Calculations on CuAu-I AlGaAs2 (+1.5% biaxial strain in the (110) plane) with PBE yield a perpendicular strain ε⊥ along the (110) normal of -1.364 %.
Calculations on triclinic Cr1 N3 Sr2 [No. 2] (at 6 GPa) with PBEsol yield a conduction-band effective mass of 1.11 m_e.
With PET-MAD-S 1.6 (machine-learned potential), we obtain for monoclinic As4 Li7 V1 [No. 15] an atomic volume of 17.9 A^3/atom.
With SevenNet-l3i5 (machine-learned potential), we obtain for orthorhombic Cr1 S4 Ta1 [No. 65] an atomic volume of 18.6 A^3/atom.
Calculations on Sn3PtS8 [P-3m1] with HSEsol yield a theoretical band gap Eg of 1.32 eV.
Calculations on rhombohedral Al2 La1 O6 Y1 [No. 155] with r²SCAN yield a conduction-band effective mass of 1.17 m_e.
With LDA, we obtain for a 2D sheet of I1 P1 W1 (-1.5% biaxial strain in its plane) (remark: doubtful) an E_vac − EF of 3.25 eV.
Calculations on In2SeS [P-6m2] with LDA yield a minimum optical phonon frequency ω_min at the Γ point (imaginary modes negative) of 18.65 cm-1.
With PET-MAD-S 1.6 (machine-learned potential), we obtain for cubic Nb1 Ru2 Ti1 [No. 225] a polycrystalline longitudinal elastic wave velocity vl of 5.566 km s⁻¹, a transverse elastic wave velocity in the polycrystal of 3.090 km s⁻¹ and an elastic Debye temperature θD of 412.2 K.
Calculations on WSiC2 [P-4m2] with PBE yield a theoretical density of 8.196 g/cm^3, a ⟨dNN⟩ of 1.954 Å, a lattice constant a of 3.158 Å, a lattice constant c of 4.792 Å and an average W-site bond length (4 nearest neighbors) of 2.044 Å.
Calculations on monoclinic GaAlO3 (-2% biaxial strain in the (001) plane) with AM05 yield a conduction-band effective mass of 0.32 m_e.
In the lab, As2 Se3 (C2/m) shows a = 13.37, b = 3.73, c = 9.31 Å (powder, diffraction, on the paper's own axes). In the lab, As2 Se3 (monoclinic, P21/c) shows a density of 4.85 g/cm³ (single crystal, 293 K). With r2SCAN+D3(BJ), we obtain for monoclinic As2 Se3 [No. 12] a theoretical density of 5.343 g/cm^3, a ⟨dNN⟩ of 2.481 Å, a lattice constant a of 13.64 Å, a b-axis lattice constant of 3.731 Å, a lattice constant c of 9.484 Å and a β angle of the conventional unit cell of 94.94 deg.